Calculations on Ca3Gd2Mg3 in R-3m (-1.2% equibiaxial strain in (0001)) with PET-OMat-S (machine-learned potential) yield a volume per atom of 31.7 Å3/atom.
Calculations on Al2Si2Y in P-3m1 (ε_[1-100] = +1.2%, uniaxial) with PW91 yield a N(E) within ~0.2 eV of E_F of 0.327 states/eV per atom.
Calculations on BiFeO6Sc2 in Cm with PBE (remark: doubtful: it includes the strain energy of another functional's geometry) yield a formation energy of -2.28 eV per atom.
With LDA, we obtain for GeO8Si3 in C2 (+1% equibiaxial strain in (100)) a strain energy per atom of 0.199 meV atom⁻¹ and a mean in-plane stress (negative in compression) of 0.403 GPa.
With PET-OMAD-S (machine-learned potential), we obtain for Zn2STe in R3m (+1.6% biaxial strain in the (0001) plane) a softest optical mode frequency at q = 0 (negative if unstable) of 50.92 cm⁻¹.
With CHGNet 0.3.0 (machine-learned potential), we obtain for rock-salt CsCl in Fm-3m a volume per atom of 45.1 Å3/atom. In the lab, CsCl (Fm-3m) shows a volume of 43.24 Å³/atom (diffraction).
Calculations on CoFe2Ni in P4/mmm with PBEsol yield a magnetic moment of 1.93 Bohr magnetons per atom.
With GFN1-xTB (tight binding), we obtain for AsB2N in P-6m2 (remark: doubtful: it relaxed to a cell whose proportions differ from the given one's by over 8%) a volume per atom of 12.3 Å3/atom.